First-principles data

Task: estimate the r2SCAN result for CaMgCu2P2 (space group P-3m1).
Answer: magnetic moment 0.00 Bohr magnetons per atom

Task: estimate the an optimally tuned hybrid with spin-orbit coupling result for LiGaO2 (space group Pna21).
Answer: calculated band gap 6.49 eV
In experiments on it, the band gap is 5.6 eV (orthorhombic).

Q: What does r2SCAN+rVV10 give for RbAu₂As (rubidium gold arsenide) (space group I4₁/amd, #141)?
A: The magnetic moment is 0.00 Bohr magnetons per atom.

Q: What does r2SCAN give for Cs2FeF6 (space group I4/mmm)?
A: The calculated band gap is 0.51 eV.

Q: What does r2SCAN0 give for ordered Cs₀.₆Na₀.₂Li₀.₂F (space group I4mm, #107)?
A: The calculated band gap is 8.90 eV.

Task: estimate the PBE result for CoSi₃P₃ (space group Cm, #8).
Answer: magnetic moment 0.00 Bohr magnetons per atom

Q: What does PBE give for SiBCP (space group R3m, #160)?
A: The ρ is 3.05 g/cc, the energy relative to competing phases is 42 meV per atom, the E_coh is 5.81 eV per atom and the N(EF) is 0.05 per eV per atom.

Task: estimate the r2SCAN result for β-lithium metatitanate.
Answer: formation energy -2.87 eV per atom
Experimentally, it has a formation enthalpy of -1671 kJ/mol (298.15 K, National Bureau of Standards selected value).

Q: What does r2SCAN give for Na₂Pb₂O₅ (sodium lead oxide) (space group P2₁/m, #11)?
A: The calculated band gap is 1.22 eV.

Task: estimate the DD-r2SCANH with spin-orbit coupling result for rhombohedral bismuth triiodide.
Answer: DD-r²SCANH direct–fundamental gap difference Eg,dir − Eg 0.09 eV

Task: estimate the PBE result for Li2CuSn (space group F-43m).
Answer: ρ 5.19 g/cc, energy relative to competing phases -28 meV per atom, E_coh 2.81 eV per atom and N(EF) 0.26 per eV per atom

Task: estimate the r2SCAN+U result for RbFe₄Nb₃O₁₂ (rubidium iron niobium oxide) (space group P1, #1).
Answer: magnetic moment 0.00 Bohr magnetons per atom

Q: What does r2SCAN give for Li₃Al₃Sb₂As₂ (space group F4̄3m, #216)?
A: The formation energy is -0.42 eV per atom.

Task: estimate the HSE06 result for Si₇B₆O₂₃ (space group Ima2, #46).
Answer: calculated band gap 7.79 eV

Task: estimate the r2SCAN+rVV10 result for the Na-Sr-Bi compound NaSrBi₆ (space group Fm3̄m, #225).
Answer: formation energy -0.31 eV per atom

Q: What does r2SCAN+rVV10 give for Mn₅O₈ (manganese oxide) (space group C2/m, #12)?
A: The largest local moment is 3.94 μB, the μ0M is 0.00 T and the E(lowest non-FM order) − E(FM) is -46 meV per magnetic atom.
In experiments on it, the ordered moment is 2.4 μB (for Mn, 9 K, neutron powder diffraction).

Task: estimate the PBE result for the Li-Ca-Ag compound Li₂Ca₅Ag (space group I4/mcm, #140).
Answer: magnetic moment 0.00 Bohr magnetons per atom

Q: What does r2SCAN+U give for BaNi4O8 (space group R-3m) (species: CO2, start: crystal) (remark: the crystal is unstable)?
A: The exothermicity of the CO₂ uptake reaction is 2.13 eV per molecule.

Q: What does r2SCAN+rVV10 give for RbReN₃Cl₅ (space group Immm, #71)?
A: The formation energy is -0.96 eV per atom.

Task: estimate the PBE result for BaSrAuSb (barium strontium gold antimonide) (space group F4̄3m, #216).
Answer: magnetic moment 0.00 Bohr magnetons per atom

Task: estimate the an optimally tuned hybrid with PBEsol's permittivity result for PrScO₃ (praseodymium scandate) (space group Cmcm, #63) (permittivity: PBEsol) (remark: 4f levels left out).
Answer: calculated band gap 3.86 eV
As measured, PrScO3 (Pnma) has a band gap of 4.74 eV.

Q: What does r2SCAN+rVV10 give for (H₃O)Na₂(HF)(HF₂)₂F (space group C2/m, #12)?
A: The ρ is 1.99 g/cc, the energy relative to competing phases is 36 meV per atom and the E_coh is 3.56 eV per atom.

Task: estimate the r2SCAN+rVV10 result for KMg₄BiSb₂ (potassium magnesium bismuth antimonide) (space group R3̄m, #166).
Answer: cell volume per atom 30.6 A^3/atom

Q: What does HSE06+D3 give for TlSe (thallium monoselenide) (space group I4/mcm, #140)?
A: The calculated band gap is 0.32 eV.
Measurements on it find a band gap of 0.73 eV (tetragonal, single crystal, indirect, optical absorption).